DFT results

r²SCAN predicts that Ca2Pt3Zn (R-3m) has a volume of 18 Å^3/atom. r2SCAN+rVV10 predicts that Hg2TeI (Ima2) has a volume of 35 Å^3/atom. r2SCAN+rVV10 predicts that SSi2Te3 (Cm) has a volume of 33 Å^3/atom. r²SCAN predicts that CaNbO2N (Pmc21) has a volume of 12 Å^3/atom. r²SCAN gives Eu6O12Ta (R-3) a volume of 14 Å^3/atom. r²SCAN gives Ni6SnV (P4/mmm) a volume of 12 Å^3/atom. r2SCAN+rVV10 gives C16H20N8O8Zn (P-1) a volume of 9 Å^3/atom. r²SCAN predicts that HfTi3Mn4 (P4/mmm) has a volume of 16 Å^3/atom. r²SCAN predicts that CaF6Te (C2/m) has a volume of 19 Å^3/atom. r²SCAN predicts that Pd6SnAs (P4/mmm) has a volume of 16 Å^3/atom. r2SCAN+U predicts that CrF10Fr2H4 (P2_1/c) has a volume of 15 Å^3/atom. r²SCAN gives Fe11Si (Cmmm) a volume of 12 Å^3/atom. r²SCAN gives NaPu3S4 (Cmmm) a volume of 23 Å^3/atom. r²SCAN predicts that Mo3V3W2 (Immm) has a volume of 15 Å^3/atom. r²SCAN predicts that AsMgPd2 (Pnma) has a volume of 17 Å^3/atom. r²SCAN gives SrRhF6 (R-3) a volume of 15 Å^3/atom. r2SCAN+rVV10 predicts that BaCuLa2S4 (Cmcm) has a volume of 25 Å^3/atom. r²SCAN gives BiPd4 (Imma) a volume of 17 Å^3/atom. r2SCAN+rVV10 gives C16H13IN2O (P-1) a volume of 10 Å^3/atom. r²SCAN gives MgPPt (Pmc2_1) a volume of 17 Å^3/atom. r²SCAN predicts that AsHfTe (Immm) has a volume of 22 Å^3/atom. r2SCAN+rVV10 gives MgInCl3 (Pnma) a volume of 24 Å^3/atom. r²SCAN predicts that Ac2MgZrO6 (P21/c) has a volume of 14 Å^3/atom. r²SCAN gives AuMgPd6 (P4/mmm) a volume of 15 Å^3/atom. r2SCAN+rVV10 gives C13H23BrO (P2_1) a volume of 8 Å^3/atom. r²SCAN gives Sc2TiNbGe2 (P-4m2) a volume of 19 Å^3/atom. r2SCAN+rVV10 gives Br5InPb2 (P2_1/c) a volume of 31 Å^3/atom. r2SCAN+U gives AlCuLaO5Sr (Pbcm) a volume of 13 Å^3/atom. r²SCAN gives Ba2AuIn3Ga4 (P-4m2) a volume of 25 Å^3/atom. In experiments on SrTeO4 (Pbcn), the volume is 15.40 Å³/atom (295 K, diffraction). r²SCAN gives SrTeO4 (strontium tellurate) (P2/c) a volume of 15 Å^3/atom. r²SCAN predicts that AgPdSc2 (Fm-3m) has a volume of 19 Å^3/atom. r2SCAN+rVV10 gives CuLuSrTe3 (Cmcm) a volume of 29 Å^3/atom.